Zr3Sn (space group Pmmn); DFT (PBEsol); density of electronic states g(E) within roughly 0.2 eV on either side of the Fermi level 0.847 states/eV per atom
Rb$_{2}$AuH$_{5}$ (space group I4mm); DFT (PBEsol) (remark: doubtful); directional harmonic mean hole mass ⟨1/m$_{h}$*⟩⁻¹ 2.408 m_0
CsCl-type CsI (space group Pm-3m); DFT (PBEsol) (remark: without LO-TO splitting); ω$_{max}$(Γ) 58 1/cm [experiment: highest zone-centre phonon 63.71 cm⁻¹ (measured phonon dispersion)]
Ag$_{2}$MgGeTe$_{4}$ (space group I-42m), on the lattice of K2MgGeTe4; PET-OMAD-S (machine-learned potential); frequency of the lowest Γ-point optical mode (negative values denote imaginary frequencies) -74.13 1/cm
FeTe (space group P63/mmc); optB86b-vdW; net spin moment 0.80 Bohr magnetons per atom
Cs2Mg2AsSb (space group P4mm); DFT (LDA); mean atomic volume 31.1 Å³/atom
Bi$_{2}$SSe$_{2}$ (space group C2/m); r2SCAN+D3(BJ); mean atomic volume 29.1 Å³/atom
LuHfNbO$_{6}$ (space group P-31c); DD-RSH-CAM; calculated energy band gap 6.35 eV
B$_{5}$N$_{4}$P (space group Imm2); hybrid DFT (HSE06); heat of formation -0.76 eV/atom
chalcopyrite LiInTe2 (space group I-42d), +2.4% biaxial strain in the (110) plane, other dimensions held; hybrid DFT (HSE06); calculated energy band gap 2.13 eV [experiment: unstrained LiInTe2 (chalcopyrite, I-42d): band gap 1.46 eV]
RuPt (space group P4/mmm); vdW-DF-cx; frequency of the lowest Γ-point optical mode (negative values denote imaginary frequencies) 158.4 1/cm
Cs$_{3}$RbAs$_{4}$H$_{4}$ (space group P1); hybrid DFT (HSE06); lattice constant a 6.776 angstrom; lattice constant b 7.617 angstrom; lattice constant c 7.629 angstrom; ρ$_{calc}$ 3.664 g cm⁻³; average nearest-neighbour interatomic distance 2.048 angstrom; minimum first-shell coordination distance d$_{min}$ of Cs 3.055 angstrom
Mo$_{2}$RhS$_{2}$Se$_{4}$ (space group P3m1); optB88-vdW; density of electronic states g(E) within roughly 0.2 eV on either side of the Fermi level 0.298 states/eV per atom
InZn (space group C2/m); DFT (r2SCAN); density of electronic states g(E) within roughly 0.2 eV on either side of the Fermi level 0.312 states/eV per atom; average electron speed at the Fermi level 14.53 10⁵ m/s; intraband plasma frequency ω$_{p}$ (isotropic average) 10.08 eV; directionally averaged resistivity–mean free path product 7.895 10⁻¹⁶ Ω m²
TaNi2 (space group I4/mmm); hybrid DFT (HSE06); heat of formation -0.32 eV/atom
SrCuAgGeSSe3 (space group P1); MACE-MPA-0 (machine-learned potential); mean atomic volume 24.0 Å³/atom